Compound & Space group & Case & Functional & Remark & Result & measured \\
\hline
ordered AlSb$_{0.5}$P$_{0.5}$ & P$\bar{6}$m2 & - & DFT-HSE06 & - & theoretical bandgap 0.00 eV & - \\
B20 NiSi & P2$_1$3 & - & PET-OMat-S (machine-learned potential) & - & G$_{VRH}$ 39.69 GPa; Young's modulus (Voigt–Reuss–Hill average) 110.9 GPa; C$_{11}$ 217.9 GPa; C$_{12}$ 160.3 GPa; C$_{44}$ 49.20 GPa & NiSi (Pnma): Young's modulus = 132 GPa (average for polycrystalline thin film) \\
Ti$_6$CN$_5$ & C2/m & +2% biaxial strain parallel to (100) & MACE-MPA-0 (machine-learned potential) & - & volume per atom 9.8 Å³/atom & - \\
gold copper mercury iodide AuCuHgI$_4$ & P222 & - & DFT-PBEsol & - & heat of formation -0.40 eV/atom & - \\
zincblende ZnTe & - & P = 3 GPa & DFT-PBE & - & volume per atom 27.8 Å³/atom & ZnTe (F-43m) at ambient pressure: volume = 28.08 Å³/atom (diffraction) \\
YInGa$_4$Al$_2$N$_8$ & Pm & [100] axis strained uniaxially by -1.2% & DFT-PBEsol & - & volume per atom 12.3 Å³/atom & - \\
SnTi3Se8 & P-4 & - & DFT-PBEsol & - & volume per atom 27.4 Å³/atom & - \\
ordered Sn$_{0.5}$Ge$_{0.5}$Se & Pmn2$_1$ & - & GLLB-SC & - & hole effective mass (harmonic mean over directions) 0.255 m0 & - \\
cobalt titanium fluoride CoTiF$_6$ & Fm$\bar{3}$m & -3% biaxial strain parallel to (001) & DFT-PBEsol & not the ground state & D(E) averaged from about 0.2 eV below to about 0.2 eV above E$_F$ 0.734 states/eV per atom; spin polarisation in the vicinity of the Fermi level -100 %; maximum local spin moment 2.534 μ_B; E$_{strained}$ − E$_{unstrained}$ 21.71 meV per atom; mean in-plane stress (negative in compression) -9.111 GPa & - \\
AuCu3-type ScPd$_3$ & - & - & DFT-PBE & - & D(E) averaged from about 0.2 eV below to about 0.2 eV above E$_F$ 0.647 states/eV per atom; ⟨v$_F$⟩ 3.666 10⁵ m/s & - \\
Heusler MnNi$_2$Si & - & - & DFT-PBEsol & - & volume per atom 11.1 Å³/atom & - \\
ordered CdS$_{0.5}$Se$_{0.5}$ & P$\bar{4}$m2 & - & Stillinger-Weber (force field) & - & volume per atom 26.2 Å³/atom & - \\
copper zinc gallium antimonide CuZnGaSb$_2$ & Pmmm & - & DFT-PBEsol & doubtful: it includes the strain energy of another functional's geometry & heat of formation 0.20 eV/atom & - \\
CsSe$_2$O$_6$ & Fd$\bar{3}$m & - & MACE-MPA-0 (machine-learned potential) & - & G$_{VRH}$ 66.79 GPa; Young's modulus (Voigt–Reuss–Hill average) 163.8 GPa; C$_{11}$ 181.9 GPa; C$_{12}$ 58.56 GPa; C$_{44}$ 70.43 GPa; ν$_H$ 0.226 & - \\
Hf3ZrSe4Te4 & - & sheet & DFT-r2SCAN & - & EA 4.82 eV & - \\
intermetallic Fe$_2$CoPd$_2$ & I4mm & same cell size and shape as Fe$_2$CoNi$_2$ & DFT-r2SCAN & - & net spin moment 1.70 Bohr magnetons per atom & - \\